SmMn2Sn2 (I4/mmm) was studied in HISS (remark: not the ground state), where its theoretical band gap equals 0.00 eV. Within HSE06 hybrid DFT, KPbF3 (Pm-3m) is found to have a theoretical band gap of 3.58 eV. Within AM05, Lu6Bi2O (lutetium bismuth oxide) (#225) is found to have a theoretical band gap of 0.00 eV. intermetallic CeNi (#166) was studied in DFT (PBEsol), where its theoretical band gap equals 0.00 eV. In the lab, CeNi (Cmcm) shows a band gap of 0 eV (a metal, no gap). Within rVV10, GeSeTe (#71) (at 3 gigapascals) is found to have a theoretical band gap of 0.00 eV. Within DFT-LDA, tantalum(IV) chloride (#12) is found to have a theoretical band gap of 0.98 eV. RbKSrCr2O8 (#160) (+1.5% (0001) biaxial strain) was studied in optB88-vdW, where its theoretical band gap equals 2.92 eV. Within HSE06 hybrid DFT, barium dicarbide (#15) is found to have a theoretical band gap of 3.30 eV. Within HSE12s, Sr2SOCl2 (#5) is found to have a theoretical band gap of 3.68 eV. Within HSE06 hybrid DFT, CoSeS (Pmn21) (spins ferromagnetic) is found to have a theoretical band gap of 0.00 eV. Within GW (G0W0@r²SCAN), ordered Mg0.125Cd0.75Zn0.125S (#111) (at 4 gigapascals) is found to have a theoretical band gap of 2.82 eV. NbVN2 (niobium vanadium nitride) (#25) (+1% uniaxial deformation along [010]) was studied in r2SCAN meta-GGA, where its theoretical band gap equals 0.00 eV.